Computed values

## 2H-WSe2 (space group P63/mmc), +1.5% uniaxial strain along [11-20]
rev-vdW-DF2 results
remark: without LO-TO splitting
top optical phonon: 298 cm-1
measured: unstrained WSe2 (P63/mmc): highest zone-centre phonon 310 cm⁻¹ (resonant Raman scattering)

## Ba2MgH6 (space group P-3m1, #164), in the Sr2MgH6 lattice
SCAN results
calculated band gap: 3.41 eV

## thortveitite-type indium pyrosilicate
r2SCAN results
shortest distance from In to its first shell of neighbours: 2.123 Å
longest distance from In to its first shell of neighbours: 2.253 Å

## Sc3O (space group P6_3/mcm, #193)
r2SCAN results
lattice constant a: 5.641 Å
lattice constant c: 5.319 Å
density: 3.418 g/cm³
mean distance to the nearest neighbour: 2.224 Å

## Mn3Rh (space group Pm-3m, #221)
r2SCAN results
remark: doubtful: a missing or small moment may come from starting with too little spin, or none
volume: 11.3 Å³/atom

## Sr2Cu3Al (space group Cm)
HSE06 results
remark: doubtful: this method may have relaxed the cell to another structure than the given one
volume: 23.5 Å³/atom

## ordered Sc0.5Ga0.5N (space group P4/nmm, #129), in the ScInN2 lattice
HSE06 results
calculated band gap: 1.87 eV

## Ti3InN (space group Pm-3m, #221)
PET-OMat-S (machine-learned potential) results
energy of formation: -0.89 eV/atom

## InB2AsSb2 (space group P3m1, #156)
BEEF-vdW results
lowest optical phonon at the zone centre (negative if imaginary): 23.70 cm⁻¹

## Nb2W3Cr4 (space group P-3m1, #164)
SevenNet-0 (machine-learned potential) results
energy of formation: -0.10 eV/atom

## ZnSiN2 (zinc silicon nitride) (space group R-3m, #166)
DSH results
calculated band gap: 4.00 eV

## AlAsSiSe (space group P3m1, #156)
PET-OMat-S+D3(BJ) (machine-learned potential) results
volume: 23.2 Å³/atom

## NaCuHgHfSSe3 (space group P1, #1)
PBEsol results
hole mass (harmonic mean over directions): 1.376 m_e
shear modulus (Hill average): 9.48 GPa
Young's modulus (Hill average): 26.51 GPa
Poisson's ratio (Hill average): 0.398
longitudinal speed of sound in a polycrystal: 3.076 km/s

## Sr2MgBi2 (space group Cmc2_1, #36)
PBEsol results
volume: 34.6 Å³/atom

## La2Zr2O5Te2 (space group I4/mmm)
HSE06 results
calculated smallest direct gap: 1.822 eV

## Cd3ZnSe4 (space group R3m)
HSE06 results
calculated band gap: 1.55 eV